Within DFT (PBEsol), YLaO$_{3}$ [#164] (-1% [0001] uniaxial strain) is found to have an atomic volume of 14.5 Å³ per atom.
Within SevenNet-0 (machine-learned potential), SnAlRe [#107] is found to have an atomic volume of 16.6 Å³ per atom.
Experimentally, CdF2 (Fm-3m) has a volume of 13.03 Å³/atom (diffraction). Within AFQMC, fluorite CdF$_{2}$ [#225] is found to have an atomic volume of 13.0 Å³ per atom.
ZnPd$_{2}$Ta [#123] was studied in DFT (PBEsol), where its atomic volume equals 14.7 Å³ per atom.